Computed values

GGA-PBEsol gives a two-dimensional crystal of Al4Te2SeS a theoretical minimum vertical band gap of 1.180 eV.
GGA-PBEsol gives hcp cobalt (+2.4% biaxial strain in the (0001) plane) an average volume per atom of 11 A^3/atom. In the lab, unstrained Co (P63/mmc) shows a volume of 11.07 Å³/atom (diffraction).